First-principles data

When Ga0.25Al0.75N (alloy, wurtzite, P63mc) is measured, the band gap is 5.25 eV (film, 300 K, deep-UV photoluminescence). According to DD-RSH-CAM with spin-orbit coupling, ordered Ga0.25Al0.75N in P-43m, no. 215 has a theoretical bandgap of 5.47 eV. According to DFT-r2SCAN, Sc5Cu2Bi in P4/mmm, no. 123 has a highest magnetic moment on any atom of 0.71 μ_B, a μ_0M_s of 0.00 T, a magnitude of the spin polarisation P at the Fermi energy of 0.00 % and an energy gain of the FM state over the most stable alternative spin configuration of -41 meV per magnetic atom. At the r²SCAN+rVV10 level, a Ge2ON2(110)/AlN(11-20) junction shows an interface separation energy of 3.49 J/m^2, a shortest interatomic distance across the interface of 1.84 Å and an interface dipole Δ of 0.0943 eV. At the r²SCAN+rVV10 with HSE06 band edges level, Cu(100) on CaWO4(001) (remark: this method failed a lab check: a barrier's change between two metals on one substrate) shows an n-type Schottky barrier of 0.699 eV and a p-type Schottky barrier of 4.88 eV. According to r²SCAN+rVV10, a Pt3Ge(101)/BeO2H2(101) junction has a shortest interatomic distance across the interface of 1.90 Å and an interface dipole Δ of 1.20 eV. According to r²SCAN+rVV10 with HSE06 band edges, the MgS(100)/4H SiC(11-20) interface has a VBO (MgS relative to SiC) of -1.50 eV and a CBO (MgS relative to SiC) of -0.810 eV. According to r²SCAN+rVV10 with HSE06 band edges, the ZrSiO4(100)/rhombohedral GeTe(11-20) interface has a VBO (ZrSiO4 relative to GeTe) of -4.45 eV and a CBO (ZrSiO4 relative to GeTe) of 1.33 eV. According to DFT-PBEsol, the (021) surface plane of Ti3P in Pnma, no. 62 has an E_vac − EF of 3.69 eV.